Simulation summary

## V$_4$Sr$_7$Te$_{12}$O$_{41}$ (P-1)
r²SCAN results
distance to the convex hull: 0.0 meV atom⁻¹
crystal binding energy relative to isolated atoms: 4.73 eV per atom
mass density: 4.88 g/cm^3
formation energy per atom including spin-orbit coupling: -1.989 eV per atom

## wurtzite GaSb
HSE results
theoretical lowest direct bandgap: 0.74 eV
theoretical E$_g$ (with SOC): 0.48 eV
theoretical min. direct gap (incl. SOC): 0.48 eV
lab value: GaSb (P63mc): band gap = 0.84 eV (nanostructure, monochromated valence EELS onset)

## SnCdNa$_2$S$_4$ (I-4)
r2SCAN+rVV10 results
m$_h$* (ab plane): 1.5 m0
c-axis hole effective mass: 0.60 m0

## Mn$_2$YCaO$_6$ (Pmn2$_1$)
HSE results
theoretical bandgap: 0.00 eV

## SnCe$_3$K$_3$Se$_8$ (R-3m)
r2SCAN+rVV10 results
shortest Sn–Se bond length: 2.81 angstrom
shortest Ce–Se bond length: 2.95 angstrom
shortest K–Se bond length: 3.29 angstrom

## NpCuO$_4$ (P2$_1$/c)
r²SCAN results
electron band mass: 2.40 m0

## La$_3$CaS$_4$ (Pm-3m)
r2SCAN+rVV10 results
atomic volume: 24.8 Å^3/atom

## Ga$_4$Pt$_4$Mg$_3$ (Immm)
r²SCAN results
heat of formation: -0.70 eV per atom